Simulation summary

* rhombohedral Li7 O6 Ta1 (R3, no. 146): DD-RSH-CAM calculated electronic band gap 8.04 eV
* trigonal ordered Cd0.25Zn0.75Se (P3m1, no. 156), fixed CdZn3S4 cell: DFT (PBEsol) calculated electronic band gap 1.22 eV; vs measured: Cd0.25Zn0.75Se (alloy, F-43m): band gap 2.46 eV (film, 15 K, photoluminescence)
* rhombohedral Al1 In6 N7 (R3m, no. 160): DFT-LDA calculated electronic band gap 0.00 eV
* orthorhombic Al4 N3 P1 (Pmm2, no. 25): vdW-DF3-opt2 calculated electronic band gap 0.00 eV